Simulation summary

crystal  symmetry  system  experiment  method  remark  result
NaK3S2  P-4m2, #115  -  -  GAM  -  formation energy -0.88 eV per atom
chalcopyrite beryllium silicon nitride  -  ε_biax = -1.5% in the (100) plane  -  DFT-PBEsol  -  computed band gap 3.28 eV
Sc2S2Te  Immm, #71  -  -  TASK  -  computed band gap 1.57 eV
VAgGa  P4/nmm  -  -  DFT (LDA)  -  volume 14.3 Å³ per atom
Nb2Ir3Pt3  Fmmm, #69  -  -  r²SCAN-L  -  volume 15.5 Å³ per atom
Zn2SSe  P-4m2, #115  biaxially strained by +2.4% in the (001) plane, cell otherwise fixed  -  DFT-r2SCAN  -  static dielectric constant 9.7
Ru2PtGa4  I4/mmm  -  -  PET-OMat-S (machine-learned potential)  -  volume 15.8 Å³ per atom
La3Y3Bi3Te2Se  Cm, #8  -  -  DFT-r2SCAN  -  mean distance from Te to its 6 nearest neighbours 3.200 Å; mean distance from Se to its 6 nearest neighbours 3.083 Å
In4AlN3Sb2  Cm, #8  -  -  PET-OMat-S (machine-learned potential)  -  volume 21.8 Å³ per atom
Be2CdZnSe4  P3m1, #156  -  -  DFT-PBEsol  -  elastic Debye temperature 287.8 K
Pd5Ge  C2/m, #12  constrained to the Cu5Ge lattice  -  DFT-r2SCAN  without LO-TO splitting  highest zone-center phonon 345 cm⁻¹
Na2YSbTe4  P2/m, #10  -  -  HLE17  doubtful  electron effective mass 0.25 electron masses
InGaP2  Cmmm, #65  -  -  r²SCAN+D3(BJ)  -  lowest optical phonon at the zone centre (negative if imaginary) 19.86 cm⁻¹; mean electronic relative permittivity 8.899; long-wavelength refractive index (mean over directions) 2.983
As4O2S2TeSe  Cm, #8  -  -  HSE06+D3(BJ)  without LO-TO splitting  highest zone-center phonon 677 cm⁻¹
cadmium cyanamide  R-3m, #166  sheared by +1.2% between the [11-20] and [1-100] axes  -  DFT-PBEsol  without LO-TO splitting  highest zone-center phonon 2044 cm⁻¹
Mg2HgZn5Se8  P3m1  -  -  PET-OMat-S+D3(BJ) (machine-learned potential)  -  formation energy -0.72 eV per atom
Cu3Sn  I4/mmm, #139  -  Cu3Sn (Cmcm): volume 14.29 Å³/atom (293 K, diffraction)  SG4  -  volume 13.8 Å³ per atom
Ti2WAl3  P2/m  -  -  DFT-HSE06  -  density of states within about 0.4 eV of the Fermi level 0.478 states/eV per atom; highest zone-centre vibration of the computed cell 356.1 cm⁻¹
La4O  Pm-3m  -  -  HISS  -  volume 29.0 Å³ per atom
La4AsPCl4  C2/m, #12  -  -  rev-vdW-DF2  -  volume 29.0 Å³ per atom
Cs2KRbAu4Se4  Imm2, #44  +1% [100] uniaxial strain  -  DFT-HSE06  -  computed smallest direct gap 2.892 eV
SrAlPd2Ga  I-4m2, #119  constrained to the SrMgPd2Ga lattice  -  rVV10  -  computed band gap 0.00 eV
ZrTiS6  Pm, #6  sheared by +5.4% between the [010] and [001] axes  -  r²SCAN+D3(BJ)  -  mean distance to the nearest neighbour 2.285 Å; shortest distance from Zr to its first shell of neighbours 2.562 Å; longest distance from Zr to its first shell of neighbours 2.706 Å
GaAl2Sb3  Imm2, #44  -  -  DSH  -  computed band gap 1.44 eV